formula & space group & experiment & method & remark & result \\
\hline
RbTlI$_2$Br$_2$ & #52 & - & DFT-HSE06 & - & atomic volume 46.7 Å3/atom \\
Ca$_2$Pd$_2$O$_5$ & #11 & - & DFT-r2SCAN & - & ΔE$_f$ -1.75 eV per atom \\
Nd$_3$Lu$_3$CrSbTe & #174 & - & DFT-PBEsol & 4f moments left out & magnetization M 0.00 Bohr magnetons per atom \\
Ac$_2$Ge$_3$O$_9$ & #197 & - & DFT-r2SCAN & - & calculated energy gap 2.37 eV \\
LaNbO3 & P4/mbm & - & DFT-r2SCAN & - & magnetization M 0.00 Bohr magnetons per atom \\
LiScO$_2$ (lithium scandate) & #141 & - & DFT-r2SCAN & - & density ρ 3.44 g cm⁻³; energy relative to competing phases -67 meV atom⁻¹; cohesive energy 6.07 eV per atom \\
orthorhombic barium disilicide & - & band gap = 1.24 eV (diffuse reflectance) & DFT-HSE06 & - & calculated energy gap 1.22 eV \\
Mn$_3$MoO$_6$ & #146 & - & r2SCAN+U & the magnetic order is undecided & magnetization M 0.50 Bohr magnetons per atom \\
LiRuGe & #63 & - & anisotropic Eliashberg theory in r2SCAN & - & anisotropic Migdal–Eliashberg critical temperature T$_c$ calculated with r²SCAN 0.0 K \\
Ba3MoSe5 & P-62m & - & DFT-r2SCAN & - & atomic volume 28.2 Å3/atom \\
Sr$_3$As$_2$ (strontium arsenide) & #63 & - & DFT-r2SCAN & - & density ρ 4.02 g cm⁻³; cohesive energy 3.52 eV per atom \\
antiperovskite Sr$_3$SbN & #221 & - & DFT-r2SCAN & - & atomic volume 27.9 Å3/atom \\